DFT results

a Pourbaix diagram (r²SCAN, with tabulated energies of ions and oxides) predicts that Fe8S7Cl in P4mm has a maximum percentage of non-O, non-H atoms lost to dissolution or gas evolution at pH 0 from −0.2 to 0.2 V of 100 %, a volume of O-bearing solid corrosion products normalised to the parent volume where the parent is least stable in the −0.2 to 0.2 V window at pH 0 of 0.00 and a worst-case Pourbaix instability (pH = 0, E = −0.2 to 0.2 V) of 0.54 eV atom⁻¹.